First-principles data

## F₆FeLiRh (space group P4₂nm)
PBE+U results
maximum spin magnetic moment on a single atom: 3.790 Bohr magnetons

## Cu2Sc3GaO8 (space group R-3m), +1.5% biaxial strain in the (11-20) plane
HSE06 results
maximum spin magnetic moment on a single atom: 0.809 Bohr magnetons

## Cr₂F₅ (space group C2/c)
HSE06 results
maximum spin magnetic moment on a single atom: 3.044 Bohr magnetons
observed: ordered moment 3.59 μB (for Cr, 2 K, neutron powder diffraction)

## NaNi₆O₁₃Ti₂ (space group R3̄)
PBE+U results
maximum spin magnetic moment on a single atom: 1.510 Bohr magnetons

## Ca₃Mn₂O₇ (space group Cmc2₁), -1.5% uniaxial strain along [001]
r2SCAN results
maximum spin magnetic moment on a single atom: 2.752 Bohr magnetons
E_strained − E_unstrained: 1.527 meV/atom
uniaxial stress (+ tensile, − compressive): -2.856 GPa

## Mn2NiO3 (space group P-3m1)
LDA results
maximum spin magnetic moment on a single atom: 4.244 Bohr magnetons

## Mo₂NbReS₈ (space group P6̄m2)
PBE+D3(BJ) results
remark: doubtful
maximum spin magnetic moment on a single atom: 0.357 Bohr magnetons

## BaMnSb₂ (space group I4/mmm), -1.2% biaxial strain in the (100) plane
PBEsol results
maximum spin magnetic moment on a single atom: 3.594 Bohr magnetons
E_strained − E_unstrained: 2.017 meV/atom
mean in-plane stress σ∥ (positive = tensile): -0.930 GPa
observed: BaMnSb2 (I4/mmm): ordered moment 3.95 μB (for Mn, at 4 K, by neutron diffraction, on a single crystal)

## LiCo2O3 (space group C2/c)
PBE results
maximum spin magnetic moment on a single atom: 2.559 Bohr magnetons

## NiBrI, sheet, on the lattice of NiClI
PBEsol results
maximum spin magnetic moment on a single atom: 1.216 Bohr magnetons

## Cu₃F₇Na (space group C2/c)
PBE results
remark: doubtful
maximum spin magnetic moment on a single atom: 0.664 Bohr magnetons

## Cr2O3 (space group R-3c)
r2SCAN+rVV10 results
maximum spin magnetic moment on a single atom: 2.793 Bohr magnetons
observed: ordered moment 2.76 μB (corundum, for Cr, extrapolated to 0 K)

## F₁₂Fe₃K₂Zr (space group R3̄m)
PBE+U results
maximum spin magnetic moment on a single atom: 3.780 Bohr magnetons

## O₄TaV (space group P4̄m2)
PW91 results
maximum spin magnetic moment on a single atom: 1.789 Bohr magnetons

## As₂CaMn₂ (space group P3̄m1), -2% biaxial strain in the (0001) plane
PBEsol results
maximum spin magnetic moment on a single atom: 3.376 Bohr magnetons

## KCoSiO4 (space group Cc)
r2SCAN results
maximum spin magnetic moment on a single atom: 3.010 Bohr magnetons